| Formula | Space group | measured | Method | Result |
|---|---|---|---|---|
| KCeGeSe4 | P21 | KCeGeSe4 (monoclinic): density 4.57 g/cm³ (calculated from X-ray cell) | r2SCAN+rVV10 | E_hull 0.0 meV/atom; cohesive energy per atom 4.21 eV atom⁻¹; volumetric mass density 4.62 g/cc |
| rhombohedral BiFeO3 | - | size of the birefringence 0.34 (at 550 nm, optically negative, 297 K, retardation measured on an oblique cut); BiFeO3 (R3c): refractive index 3.22 (at 600 nm, 298 K, polycrystalline film, spectroscopic ellipsometry) | HSE06 | ion-clamped dielectric constant 6.31; refractive index 2.51; linear birefringence 0.123; optical reflectivity at photon energies below E_g 0.185; electronic polarizability α_e 9.56 Å³ per formula unit |